First-principles data

r²SCAN gives the (001) facet of HfO2 (hafnium oxide) in Pbca, No. 61 (5.1 Å film) a mean nearest-neighbour distance of 2.005 Å, a height difference between the highest and lowest nuclei in the film of 4.210 Å and a minimum distance between any two atoms of 1.945 Å.

LDA predicts that a freestanding sheet of In4TeSeS2 in Pm, No. 6 (2 layers) has a calculated band gap of 0.71 eV.

r²SCAN gives the (100) facet of ordered In0.8Ga0.2Te in C2/m, No. 12 (18.6 Å film) a N(E) within ~0.2 eV of EF of 0.386 states/eV per atom.

PBE predicts that the (11-20) surface of Ga2AlP3 in P3m1 (7.8 Å film) has an electron affinity χ of 4.17 eV.

PBE gives BiSb5Ni6 in R32, No. 155 (remark: doubtful: it includes the strain energy of another functional's geometry) an E_form of -0.21 eV per atom.

As measured, MoSi2 (P6222) has a = 4.596, c = 6.55 Å (β, CrSi2 type). PBEsol predicts that beta-MoSi2 in P6222 has an a-axis lattice constant of 4.574 Å and a c lattice constant of 6.567 Å.

PET-MAD-S 1.6 (machine-learned potential) gives L12 PdAu3 in Pm-3m, No. 221 a volume of 17.1 Å^3/atom.

r²SCAN gives a molybdenum atom occupying an arsenic lattice site in xenotime-type LuAsO4 (1 in 8) a ΔE_sub of -0.93 eV.

When CsBr (Pm-3m) is measured, the ionisation energy is 7.29 eV (photoelectric threshold). PBEsol predicts that the (001) facet of NaCl-type CsBr (3.6 Å film) has an E_vac − E_VBM of 5.54 eV.

Experimentally, bulk ZnSb (Pbca) has a band gap of 0.56 eV. PBEsol gives the (001) facet of CdSb-type ZnSb (8.1 Å film) a calculated band gap of 0.41 eV.

MACE-MPA-0 (machine-learned potential) gives the (11-20) facet of InAl2P3 (indium aluminum phosphide) in P3m1, No. 156 (8.0 Å film) a surface energy per unit area of 0.67 J m⁻².

RPBE predicts that Li4Mg3Bi in Im-3m has a N(E) within ~0.4 eV of EF of 0.332 states/eV per atom and a highest Γ-point phonon frequency of the simulation cell of 306.9 cm^-1.

rSCAN predicts that a neutral O interstitial in SnSiO4 in Cmmm (24-atom cell, from the pure elements) (remark: doubtful: it includes the strain energy of another functional's geometry) has a defect formation enthalpy ΔHf of 1.53 eV.

MACE-MPA-0 (machine-learned potential) predicts that Ta4Fe4Bi3Sb (tantalum iron bismuth antimonide) in P-43m, No. 215 has a bulk modulus of 190 GPa.

Experiment gives SiO2 (P3121) a volume of 12.56 Å³/atom (298 K, diffraction). PET-OMat-S (machine-learned potential) gives quartz (SiO2) in P3_121, No. 152 a volume of 13.3 Å^3/atom.

PET-OMAD-S+D3(BJ) (machine-learned potential) predicts that a freestanding sheet of ordered Hf0.5Zr0.5Se2 in P2/c, No. 13 (2 layers) has a cleavage energy of 0.78 J m⁻².

HSEsol predicts that the (010) facet of Zn5S3SeTe in Imm2, No. 44 (5.9 Å film) has an electron affinity χ of 3.43 eV.

r²SCAN predicts that CaHF in F-43m, No. 216 has a calculated minimum direct energy gap of 5.588 eV.

r²SCAN predicts that half-Heusler NbFeSb has a calculated minimum direct energy gap of 1.395 eV.

SevenNet-0 (machine-learned potential) gives the (010) surface of SnSi2Ge3 in Imm2 (6.1 Å film, hydrogen-capped) an E_surf with the bulk solid and H2 molecules as reference states of 0.062 J m⁻².

HSE06 predicts that VBr3 (vanadium bromide) in R-3, No. 148 has a maximum local spin moment of 1.911 Bohr magnetons.

PBE0@PBE predicts that the (010) facet of GeSi5 in Imm2, No. 44 (11.6 Å film, hydrogen-capped) has a calculated minimum direct energy gap of 2.187 eV.

PBEsol predicts that the (010) facet of TaNbO5 (tantalum niobium oxide) in P2_1/m, No. 11 (5.7 Å film) has a mean nearest-neighbour distance of 1.874 Å, a height difference between the highest and lowest nuclei in the film of 5.169 Å and a minimum distance between any two atoms of 1.808 Å.

rSCAN gives the (010) facet of Al2GaP2As in Imm2, No. 44 (17.6 Å film) an E_vac − E_VBM of 5.62 eV.

PBE gives the (10-10) facet of Ti2AlC MAX phase in P6_3/mmc, No. 194 (10.6 Å film) a N(E) within ~0.2 eV of EF of 0.710 states/eV per atom.

PBEsol gives a neutral fluorine interstitial defect in ordered Mg0.5Zn0.5O in R-3m, No. 166 (28-atom cell, from the pure elements) a defect formation enthalpy ΔHf of 1.75 eV.

HSEsol predicts that the (010) surface of Ge5SSe2Te2 in Cm (6.0 Å film) (remark: doubtful: the cell's symmetry or starting geometry may have kept it from a lower structure) has an E_vac − E_VBM of 5.15 eV.

In the lab, Sb2S3 (Pnma) shows a volume of 24.41 Å³/atom (diffraction). PET-MAD-S 1.6+D3(BJ) (machine-learned potential) gives Sb2S3 in R-3m, No. 166 a volume of 24.0 Å^3/atom.

rev-vdW-DF2 predicts that the (010) facet of monoclinic NbTe2 (5.4 Å film) (remark: doubtful: it includes the strain energy of another functional's geometry) has a surface energy per unit area of 0.62 J m⁻².

PBEsol predicts that the (11-20) facet of YAlO3 (yttrium aluminum oxide) in R-3c, No. 167 (5.3 Å film) has a surface energy per unit area of 1.32 J m⁻².

PET-OMat-S (machine-learned potential) predicts that L12-ordered AgAu3 has an E_form of -0.06 eV per atom.

PBEsol gives a selenium atom occupying a sulfur lattice site in CaPbS2 (calcium lead sulfide) in R-3m, No. 166 (1 in 14) a ΔE_sub of 0.23 eV.